Simulation summary

We ran MACE-MPA-0 (machine-learned potential) on WVO4 (space group Cmmm) (+0.5% biaxial strain parallel to (010)) (remark: doubtful: it relaxed to a cell whose proportions differ from the given one's by over 8%) and found that its cell volume per atom is 11.6 Å³ per atom.
We ran PET-MAD-S 1.6+D3(BJ) (machine-learned potential) on H (space group Cmce) and found that its cell volume per atom is 12.3 Å³ per atom.
We ran PBEsol on BaSrHf2O6 (space group Fm-3m) (+0.8% biaxial strain parallel to (110)) and found that its cell volume per atom is 14.2 Å³ per atom.
When SiGe (space group P3m1) is calculated with Tersoff (force field), the cell volume per atom is 21.3 Å³ per atom.
When L12 Ag3Au (space group Pm-3m) is calculated with PET-OMat-S (machine-learned potential), the cell volume per atom is 17.8 Å³ per atom.
We ran PBE on beta-MnO2 (-0.5% biaxial strain parallel to (100)) and found that its cell volume per atom is 9.4 Å³ per atom. Experiment gives unstrained MnO2 (P42/mnm) a volume of 9.30 Å³/atom (diffraction).
We ran LDA on Ni (space group Fm-3m) and found that its cell volume per atom is 10.0 Å³ per atom. As measured, it has a volume of 10.94 Å³/atom (diffraction).
We ran PET-OMat-S (machine-learned potential) on V6PN2 (space group P-31m) (P-31m-ordered, unlike-pair fraction 67%) and found that its cell volume per atom is 12.0 Å³ per atom.
When SrPbAsI (space group Pmm2) is calculated with PBE+D3(BJ), the cell volume per atom is 45.2 Å³ per atom.
We ran PET-OMat-S (machine-learned potential) on NiAuIn2 (space group C2/m) and found that its cell volume per atom is 20.4 Å³ per atom.
We ran PBE on BaSrTi2O6 (space group P4mm) and found that its cell volume per atom is 12.9 Å³ per atom.
When ReRu (space group P3m1) (+3% biaxial strain parallel to (0001)) is calculated with PBEsol, the cell volume per atom is 14.5 Å³ per atom.
When RbInSn2O6 (space group I-42m) (pressure: 4 GPa) is calculated with PET-OMAD-S+D3(BJ) (machine-learned potential), the cell volume per atom is 12.3 Å³ per atom.
We ran GFN1-xTB (tight binding) on rock-salt InN (space group Fm-3m) (+1.5% biaxial strain in the (001) plane) and found that its cell volume per atom is 14.7 Å³ per atom. As measured, unstrained InN (P63mc) has a volume of 15.39 Å³/atom (diffraction).
When cubic antiperovskite Ba3NAs (+1% strain applied along the [111] axis) is calculated with PBEsol (remark: doubtful: two programs disagree under PBEsol), the cell volume per atom is 30.7 Å³ per atom.
When IrNiGe2 (space group Pmn2_1) is calculated with PBEsol, the cell volume per atom is 14.4 Å³ per atom.
When NiCu9 (space group P-6m2) (-1% strain applied along the [11-20] axis) is calculated with EAM (force field), the cell volume per atom is 11.8 Å³ per atom.
We ran PBEsol on Li2FeNi3O8 (space group R-3m) (remark: doubtful) and found that its cell volume per atom is 9.1 Å³ per atom.
When Pt5Pd2NiSi8 (space group Pm) (+2.4% uniaxial strain along [010]) is calculated with PET-OMat-S (machine-learned potential), the cell volume per atom is 15.0 Å³ per atom.
We ran LDA on epsilon-InSe and found that its cell volume per atom is 28.2 Å³ per atom.
We ran PBE on cubic perovskite PbSnO3 (space group Pm-3m) and found that its cell volume per atom is 13.9 Å³ per atom. Experiment gives PbSnO3 (Fd-3m) a volume of 15.39 Å³/atom (diffraction).
We ran PBEsol on La2SnN2S2 (space group P-6m2) (at 1 GPa) and found that its cell volume per atom is 19.8 Å³ per atom.
We ran PET-OMAD-S (machine-learned potential) on beta-Zr (space group Im-3m) and found that its cell volume per atom is 21.8 Å³ per atom. When it is measured, the volume is 23.72 Å³/atom (diffraction).
We ran r2SCAN+rVV10 on Pb2SiN2Cl2 (space group C2/m) (at 2 GPa) and found that its cell volume per atom is 19.3 Å³ per atom.